Calculated properties

LiC (space group Immm, orthorhombic); r2SCAN meta-GGA; volume 11.7 Å³ per atom [measured: volume = 11.99 Å³/atom (diffraction)]
monoclinic AlScY2Ba4Se10 (space group Cm); DFT (PBEsol); volume 28.3 Å³ per atom
GePb$_3$C$_3$Sn (space group Pmm2, orthorhombic), -2.25% axial strain in the [100] direction; MACE-MPA-0 (machine-learned potential); volume 20.5 Å³ per atom
ZrTiS$_4$ (space group P$\bar{3}$m1, trigonal), biaxial ε$_∥$ = +2%, (0001) plane; SevenNet-0+D3(BJ) (machine-learned potential); volume 20.4 Å³ per atom